{"formula": "monoclinic AuLu₂Zn", "sg": "Pm, #6", "xc": "r²SCAN", "density of states within about 0.2 eV of the Fermi energy [states/eV per atom]": 0.553, "⟨v_F⟩ [10⁵ m/s]": 3.926, "direction-averaged Drude plasma frequency [eV]": 3.655, "⟨ρλ⟩ (orientational average) [10⁻¹⁶ Ω m²]": 18.16}
{"formula": "orthorhombic MgS₃Te₂Zn₄", "sg": "Imm2, #44", "xc": "TASK", "electron effective mass [mₑ]": 0.24}
{"formula": "orthorhombic CsNO₃", "sg": "Pmmn, #59", "case": "ε_biax = +1% in the (100) plane", "xc": "HSE", "theoretical direct band gap [eV]": 5.213}
{"formula": "rhombohedral GeMoO₂", "sg": "R-3m, #166", "case": "[11-20] axis strained uniaxially by -1%", "xc": "PBEsol+DMFT", "largest long-lived d-shell local moment in the paramagnetic state [μB]": 0.112, "max. instantaneous d moment [μB]": 1.632, "effective mass enhancement": 1.124}
{"formula": "monoclinic S₂Se", "sg": "C2, #5", "case": "[010] axis strained uniaxially by +0.5%", "xc": "BEEF-vdW", "remark": "doubtful: it relaxed to a cell whose proportions differ from the given one's by over 8%", "average volume per atom [Å3/atom]": 32.2}
{"formula": "ZnAu3", "sg": "Pm-3m", "xc": "GGA-PBEsol", "average volume per atom [Å3/atom]": 16.3, "expt.": "ZnAu3 (Cmce): volume 16.26 Å³/atom (diffraction)"}
{"formula": "Na3HF2", "sg": "Immm", "case": "-0.8% uniaxial strain along [001]", "xc": "r²SCAN", "lowest Γ-point phonon frequency excluding acoustic modes (imaginary reported as negative) [cm^-1]": 161.2, "⟨ε_∞⟩": 2.090, "directionally averaged long-wavelength refractive index": 1.446}
{"formula": "rhombohedral AsIn₅P₃Sb", "sg": "R3m, #160", "xc": "GGA-PBEsol", "Hill shear modulus [GPa]": 26.38, "aggregate Young's modulus Y (VRH) [GPa]": 68.68, "elastic stiffness coefficient c11 [GPa]": 97.32, "elastic stiffness coefficient c12 [GPa]": 40.94, "elastic stiffness coefficient c13 [GPa]": 33.77, "elastic stiffness coefficient c33 [GPa]": 108.0}
{"formula": "hexagonal Cu₂Te", "sg": "P6₃/mmc, #194", "xc": "GGA-PBEsol", "theoretical electronic band gap [eV]": 0.00, "expt.": "Cu2Te (hexagonal): band gap 1.1 eV (300 K, direct, uncertain)"}
{"formula": "rhombohedral Be₃SeTe₄Zn₂", "sg": "R3m, #160", "case": "[11-20] axis strained uniaxially by -1.5%", "xc": "r2SCANh", "theoretical electronic band gap [eV]": 2.20}
{"formula": "tetragonal MgRhRuZr", "sg": "P4mm, #99", "xc": "r²SCAN", "theoretical electronic band gap [eV]": 0.00}
{"formula": "monoclinic Cu₂PS₈Sb", "sg": "C2, #5", "xc": "HSE06+D3(BJ)", "average volume per atom [Å3/atom]": 23.3}